| Formula | Space group | Case | Functional | Remark | Result | measured |
|---|---|---|---|---|---|---|
| Cu3Co4Ni5 | Pmm2 | - | DFT-r2SCAN | - | longest distance from Co to its first shell of neighbours 2.551 Å | - |
| Bi3Rh4Ti4As | P-43m | - | SOGGA | - | volume 18.8 Å³ per atom | - |
| stannite copper cadmium germanium selenide | - | - | vdW-DF2 | - | calculated band gap 0.00 eV | band gap = 1.2 eV (tetragonal stannite, single crystal, 300 K, optical absorption) |
| indium orthoniobate | Cc | - | DFT-PBEsol | - | volume 12.2 Å³ per atom | InNbO4 (P2/c): volume = 11.96 Å³/atom (diffraction) |
| NaF5 | I41/amd | at 5 GPa | DFT-r2SCAN | - | calculated smallest direct gap 1.241 eV | - |
| Ni7Ge | P-6m2 | +3.6% biaxial strain in the (0001) plane | DFT-PBEsol | - | density of states within about 0.2 eV of the Fermi level 1.589 states/eV per atom; spin polarisation near the Fermi level -64.84 %; largest spin moment on one atom 0.630 μB; energy relative to the unstrained cell 29.63 meV/atom; mean in-plane stress, positive in tension 11.34 GPa | - |
| NiCa2O4 | I4/mmm | no spin | DFT-r2SCAN | - | lattice constant a 3.688 Å; lattice constant c 11.69 Å; density 4.237 g/cm³; mean distance to the nearest neighbour 1.987 Å | - |
| Sn3Cu6PdNi2 | Imm2 | at 20 GPa | DFT-PBEsol | - | volume 12.4 Å³ per atom | - |
| C4H12Br4FeP | F-43m | at 1 GPa | DFT (LDA) | - | calculated band gap 0.83 eV | - |
| Pd5TiSi | P4/mmm | - | LDA (VWN) | - | density of states within about 0.2 eV of the Fermi level 0.464 states/eV per atom | - |
| In4B2P3As3 | P3m1 | - | GAM | - | shear modulus (Hill average) 17.87 GPa; Young's modulus (Hill average) 48.72 GPa; elastic constant C11 72.07 GPa; elastic constant C12 61.50 GPa; elastic constant C13 30.54 GPa; elastic constant C33 154.6 GPa | - |
| PtCo2 | P-3m1 | - | DFT-PBEsol | - | longitudinal speed of sound in a polycrystal 5.394 km/s; transverse speed of sound in a polycrystal 2.921 km/s; elastic Debye temperature 420.6 K | - |
| InLa2O2 | I4/mmm | -1.6% biaxial strain in the (001) plane | DFT-r2SCAN | - | density of states within about 0.2 eV of the Fermi level 0.802 states/eV per atom; energy relative to the unstrained cell 3.877 meV/atom; mean in-plane stress, positive in tension -1.906 GPa | - |
| InLiCs2Cl6 | Fm-3m | - | r2SCANh | - | calculated band gap 4.34 eV | - |
| rhenium(VI) chloride | P-31m | -2% biaxial strain in the (0001) plane | rev-vdW-DF2 | - | volume 22.8 Å³ per atom | - |
| carbon bisulfide | P42/mnm | at 1.5 GPa | rVV10 | - | calculated band gap 2.17 eV | - |
| RuNb5 | Cmmm | +3% shear strain between [001] and [100] | DFT (LDA) | - | density of states within about 0.2 eV of the Fermi level 0.773 states/eV per atom | - |
| LiHg2AlSe4 | I-4 | - | r2SCAN+D3(BJ) | - | calculated smallest direct gap 1.451 eV | - |
| ZnSnGe2O6 | R3 | R3 order with 42% unlike pairs | DFT-r2SCAN | - | volume 14.4 Å³ per atom | - |
| ZrHf3C2S2 | P-6m2 | P-6m2 order with 15% unlike pairs | DFT-PBEsol | - | formation energy -1.47 eV per atom | - |
| FeZn3O4 | Amm2 | spins up-up-down | DFT-r2SCAN | - | net magnetic moment 0.18 μB per atom | - |
| InGaS3 | Cmc21 | -0.5% uniaxial strain along [001] | rev-vdW-DF2 | - | calculated band gap 1.55 eV | unstrained InGaS3 (P61): band gap = 2.73 eV (imaging spectroscopic ellipsometry) |
| tin(II) selenide | P63/mmc | - | WC | - | calculated band gap 0.00 eV | SnSe (Pnma): band gap = 0.9 eV (approximate) |
| MoNb2S2Se4 | P3m1 | - | DFT (LDA) | doubtful: it includes the strain energy of another functional's geometry | formation energy -0.96 eV per atom | - |